{"compound": "Cd5Se3Te2", "space_group": "R3m", "method": "PBEsol", "V/N [Å³ per atom]": 30}
{"compound": "Ca3SbIBr2", "space_group": "P4/mmm", "method": "r2SCAN", "calculated Eg [eV]": 1.8}
{"compound": "Rb3WO3F3", "space_group": "R3", "method": "HISS", "calculated Eg [eV]": 6.9}
{"compound": "SrPb2O2Cl2", "space_group": "C2/m", "method": "vdW-DF-cx", "enthalpy of formation [eV/atom]": -1.9}
{"compound": "Ta", "space_group": "Im-3m", "system": "+2.4% uniaxial strain along [111]", "method": "spline MEAM (force field)", "V/N [Å³ per atom]": 18, "measured": "unstrained Ta (Im-3m): volume = 18.06 Å³/atom (diffraction)"}
{"compound": "SiSn", "space_group": "Cm", "system": "at 3 GPa", "method": "PET-OMAD-S (machine-learned potential)", "remark": "without LO-TO splitting", "ω_max(Γ) [cm-1]": 470}
{"compound": "Al₇P₂As₃Sb₂", "space_group": "R3m, No. 160", "method": "PBEsol", "hole effective mass mh* harmonically averaged over directions [m0]": 0.272, "Voigt–Reuss–Hill shear modulus [GPa]": 36.97, "aggregate Young's modulus Y (VRH) [GPa]": 93.99, "single-crystal elastic constant C11 [GPa]": 124.0, "single-crystal elastic constant C12 [GPa]": 42.92}
{"compound": "SnIn₃Rh₂", "space_group": "Fmm2, No. 42", "method": "PBEsol+DMFT", "largest persistent d-electron local moment in the paramagnet [μB]": 0.048, "largest instantaneous d-electron local moment [μB]": 1.143, "mass enhancement m*/m": 1.054}
{"compound": "WY₆O₁₂", "space_group": "R3̄, No. 148", "system": "ε_biax = +1.5% in the (112̄0) plane", "method": "HISS+SOC", "calculated Eg [eV]": 5.2}
{"compound": "Ca2Rh3Ni", "space_group": "R-3m", "system": "-1% uniaxial strain along [1-100]", "method": "HSE06", "calculated Eg [eV]": 0.0}
{"compound": "AlW₂", "space_group": "I4/mcm, No. 140", "method": "r2SCAN+rVV10", "electronic DOS in a window of about ±0.2 eV centered on the Fermi energy [states/eV per atom]": 0.501}
{"compound": "K₃H₃Br₂ClI₃", "space_group": "P1, No. 1", "method": "PBE0", "remark": "doubtful: it includes the strain energy of another functional's geometry", "energy relative to the composition-weighted average of KHClI and KHBrI in their Pm forms [meV atom⁻¹]": 0.078}
{"compound": "ordered In₀.₄Al₀.₆P", "space_group": "Imm2, No. 44", "method": "GFN1-xTB (tight binding)", "remark": "without LO-TO splitting", "ω_max(Γ) [cm-1]": 399}
{"compound": "ordered ZrCuSiAs₀.₅P₀.₅", "space_group": "P4mm, No. 99", "method": "HSE06", "remark": "without LO-TO splitting", "ω_max(Γ) [cm-1]": 338}
{"compound": "wurtzite-derived Zn₂PN₃", "system": "-1% [100] uniaxial strain", "method": "r2SCAN+D3(BJ)", "calculated minimum direct band gap [eV]": 3.833}
{"compound": "WGe", "space_group": "P2₁3, No. 198", "system": "-4.5% [111] uniaxial strain", "method": "PBEsol", "lattice parameter a [Å]": 4.924, "D_calc [g/cm^3]": 14.30, "nearest-neighbor distance averaged over all atoms [Å]": 2.481, "shortest center-to-vertex distance in the Ge coordination polyhedron [Å]": 2.423, "distance from Ge to its farthest first-shell neighbor [Å]": 3.132, "average lateral strain [%]": 1.369}
{"compound": "Mg2La3In", "space_group": "P4/mmm", "method": "SevenNet-0 (machine-learned potential)", "remark": "without LO-TO splitting", "ω_max(Γ) [cm-1]": 149}
{"compound": "YTaN2O", "space_group": "Ima2", "method": "r2SCAN", "K0 [GPa]": 219}
{"compound": "BaCuInSn2", "space_group": "Imm2", "system": "on the lattice of BaPtInSn2", "method": "optB88-vdW", "electronic DOS in a window of about ±0.2 eV centered on the Fermi energy [states/eV per atom]": 0.322}
{"compound": "SnHgYb", "space_group": "P6₃mc, No. 186", "system": "ε_biax = -2% in the (0001) plane", "method": "HSE06", "E_strained − E_unstrained [meV atom⁻¹]": 9.203, "half-trace of the in-plane stress tensor (compression negative) [GPa]": -2.863}
{"compound": "Al₄In₂P₃As₃", "space_group": "P3m1, No. 156", "system": "ε_biax = -1% in the (0001) plane", "method": "HSE06", "V/N [Å³ per atom]": 23}
{"compound": "GaTa₆Sb", "space_group": "Pm3̄, No. 200", "method": "HSE06", "remark": "doubtful: it includes the strain energy of another functional's geometry", "enthalpy of formation [eV/atom]": -0.2}
{"compound": "NiW₂B₂", "space_group": "Immm, No. 71", "method": "PBEsol", "D_calc [g/cm^3]": 14.63, "nearest-neighbor distance averaged over all atoms [Å]": 2.086, "lattice parameter a [Å]": 3.183, "unit-cell parameter b [Å]": 4.535, "c [Å]": 7.046, "mean Ni-site bond distance (CN = 4) [Å]": 2.081}
{"compound": "CuHg2AlTe4", "space_group": "I-4", "method": "PBEsol", "K0 [GPa]": 49}
{"compound": "L12 Pd₃Fe", "space_group": "Pm3̄m, No. 221", "system": "under 5 GPa pressure", "method": "WC", "net spin moment [μB per atom]": 1.1, "measured": "Pd3Fe (Cu3Au type, Pm-3m) at ambient pressure: saturation moment per atom = 1 μB (approximate value)"}
{"compound": "TeSe2", "space_group": "C2", "method": "rVV10", "remark": "doubtful: it relaxed to a cell whose proportions differ from the given one's by over 8%", "lowest optical phonon frequency at Γ (imaginary shown as negative) [cm-1]": 100.2}
{"compound": "ordered Sn₀.₅Ge₀.₂₅Si₀.₂₅", "space_group": "R3m, No. 160", "system": "ε_biax = +1.5% in the (0001) plane", "method": "r2SCAN", "lattice parameter a [Å]": 4.356, "c [Å]": 20.89, "D_calc [g/cm^3]": 4.908, "nearest-neighbor distance averaged over all atoms [Å]": 2.630, "shortest center-to-vertex distance in the Si coordination polyhedron [Å]": 2.610, "distance from Si to its farthest first-shell neighbor [Å]": 2.646}
{"compound": "NbTiHfN₃", "space_group": "I4mm, No. 107", "system": "under 4.5 GPa pressure", "method": "OFR2", "V/N [Å³ per atom]": 10}
{"compound": "InZn₂Mg₄", "space_group": "R3̄m, No. 166", "method": "PET-MAD-S 1.6 (machine-learned potential)", "Voigt–Reuss–Hill shear modulus [GPa]": 9.79, "aggregate Young's modulus Y (VRH) [GPa]": 27.34, "single-crystal elastic constant C11 [GPa]": 72.48, "single-crystal elastic constant C12 [GPa]": 43.95, "single-crystal elastic constant C13 [GPa]": 24.11, "single-crystal elastic constant C33 [GPa]": 71.68}
{"compound": "In₂AlMg", "space_group": "I4̄m2, No. 119", "method": "HSE06", "lowest optical phonon frequency at Γ (imaginary shown as negative) [cm-1]": 84.46}
{"compound": "BaSrCaFeO6", "space_group": "F-43m", "method": "HSE06", "calculated Eg [eV]": 0.0}
{"compound": "TaBSe", "space_group": "R3̄m, No. 166", "method": "r2SCAN", "remark": "doubtful: it includes the strain energy of another functional's geometry", "enthalpy of formation [eV/atom]": -0.9}